DFT results

We ran r2SCAN on Fe2NbP2Zr [No. 31] (+4.5% [001]/[010] shear strain) (remark: doubtful: the average over energy may be far from the value at the Fermi level itself, and can even change the other way) and found that its near-Fermi-level density of states (DOS, window half-width ≈ 0.4 eV) is 0.590 states/eV per atom.
When MgNi5Sn [No. 123] is calculated with PBEsol, the E_f is -0.01 eV per atom.
We ran HISS on SnHfMoS6 [P3m1] (at 2 GPa) and found that its near-Fermi-level density of states (DOS, window half-width ≈ 0.2 eV) is 0.142 states/eV per atom.
When O3TiV [No. 221] is calculated with r2SCAN (remark: not the ground state), the magnetic moment is 0.60 μB/atom.
When Ir7Al3 [C2/m] (+2% biaxial strain in the (010) plane) is calculated with PET-OMat-S (machine-learned potential), the strain energy per atom is 10.08 meV/atom and the average of the two in-plane principal stresses (tension taken as positive) is 5.087 GPa.
When ClPTe [No. 156] is calculated with HSE06+D3, the compression modulus is 29 GPa.
When Cr5W2 [No. 139] is calculated with vdW-DF2, the V/N is 13.7 Å³/atom.
We ran r²SCAN+rVV10 on W2Se3Te [P3m1] and found that its theoretical min. direct gap is 1.154 eV.
We ran PET-OMat-S (machine-learned potential) on PtS2 (platinum disulfide) [No. 58] and found that its V/N is 18.2 Å³/atom. In experiments on PtS2 (P-3m1), the volume is 18.26 Å³/atom (diffraction).
We ran rVV10 on PtReS3Se [No. 156] (keeping the TaPtS3Se lattice) and found that its near-Fermi-level density of states (DOS, window half-width ≈ 0.2 eV) is 0.510 states/eV per atom, its degree of spin polarisation around EF is 79.32 %, its VRH shear modulus G is 13.66 GPa, its Hill-averaged Young's modulus is 35.97 GPa, its elastic modulus C11 is 94.16 GPa and its elastic modulus C12 is 59.95 GPa.
We ran PBEsol on Mg2PbSe4Sn [No. 10] (keeping the Mg2PbSnS4 lattice) and found that its theoretical VBM–CBM gap is 0.00 eV.
We ran LAK on BiKSr [No. 129] and found that its median energy of optical transitions is 2.998 eV.
When ZrS2 (zirconium disulfide) [No. 166] is calculated with LDA, the theoretical VBM–CBM gap is 0.35 eV. In the lab, ZrS2 (phase not stated) shows a band gap of 1.68 eV (single crystal, 298 K, indirect, E perpendicular to c, optical transmission).
We ran PET-MAD-S 1.6 (machine-learned potential) on K2ScAlF4Cl4 [I4/mmm] (remark: without LO-TO splitting) and found that its top zone-centre optical mode is 594 1/cm.
When SrO4 [C2/c] is calculated with LAK (remark: doubtful: the average over energy may be far from the value at the Fermi level itself, and can even change the other way), the near-Fermi-level density of states (DOS, window half-width ≈ 0.2 eV) is 1.007 states/eV per atom.
We ran v2-sregTM on Ag2La4MgZn [No. 166] and found that its near-Fermi-level density of states (DOS, window half-width ≈ 0.2 eV) is 1.173 states/eV per atom.
When Ta7W [No. 65] (-2% uniaxial deformation along [100]) is calculated with EAM (force field), the V/N is 17.6 Å³/atom.
We ran r2SCAN on TaMo2W3Al2 [C2] (-0.5% biaxial strain in the (001) plane) and found that its lattice constant a is 7.021 Å, its b is 7.023 Å, its unit-cell parameter c is 5.029 Å, its density ρ is 13.10 g/cc, its average distance from each atom to its closest neighbor is 2.563 Å and its shortest Mo–neighbor distance in the first coordination shell is 2.482 Å.
When Co3Hf2Ni4 [No. 12] (biaxially strained by -0.8% in the (010) plane) is calculated with r2SCAN, the V/N is 12.4 Å³/atom.
When Fe5GaIn2 [No. 123] (under 20 GPa) is calculated with r2SCAN, the volumetric change is -11.97 %.
When CaGa2P4Sr2 [No. 1] (+0.5% uniaxial deformation along [100]) is calculated with r2SCAN, the CBM effective mass is 0.43 m0.
We ran optB88-vdW on C16H15 [No. 2] (under 1 GPa) and found that its theoretical min. direct gap is 1.200 eV.
We ran vdW-DF3-opt1 on C2WZr2 [No. 127] and found that its V/N is 12.8 Å³/atom.
We ran PBEsol on TiCo4Al3 [P4/mmm] (-1.2% biaxial strain in the (110) plane) and found that its V/N is 11.4 Å³/atom.